Calculated properties

With DFT-PBE, we obtain for a (010)-oriented W2Mo surface (Fmmm) (9.0 Å thin film) a DOS within ~0.2 eV of E_F of 0.862 states/eV per atom.
Calculations on a (111)-oriented AuCu3-type ScIn3 surface (10.3 Å thin film) with DFT-PBEsol yield an average nearest-neighbor distance of 3.068 Å, a slab thickness between the outermost nuclei of 8.130 Å and a shortest interatomic distance d_min of 3.017 Å.
Calculations on chalcopyrite AgGaTe2 with WC yield a single-crystal elastic constant C44 of 20.67 GPa, a Poisson's ratio ν_H in the Hill approximation of 0.364, a longitudinal wave velocity of the polycrystalline aggregate of 3.497 km s⁻¹, a polycrystalline transverse sound velocity of 1.619 km s⁻¹ and a Debye temperature Θ_D from the average sound velocity of 174.3 K. Experiment gives it a longitudinal speed of sound of 2.99 km/s and a Debye temperature of 212 K (chalcopyrite).
Calculations on a (11-20)-oriented ordered W0.5Mo0.5Sb surface (P-6m2) (5.4 Å thin film) with AM05 yield a work function Φ of 4.16 eV.
With DFT-PBE, we obtain for Sn2SiGe3 (P3m1) a DOS within ~0.4 eV of E_F of 0.064 states/eV per atom.
Calculations on a neutral As-on-Na antisite in NaZnAs (P4/nmm) (24-atom cell, from the pure elements) with rSCAN (remark: doubtful: it includes the strain energy of another functional's geometry) yield a defect formation enthalpy ΔH_f of 2.59 eV.
Calculations on a nanosheet of AlIn4GaTe3Se3 with HSE06@PBE yield a computed energy gap of 2.18 eV.
With DFT-PBEsol, we obtain for a (100)-oriented TaVN surface (P4/nmm) (4.6 Å thin film) a computed energy gap of 0.00 eV.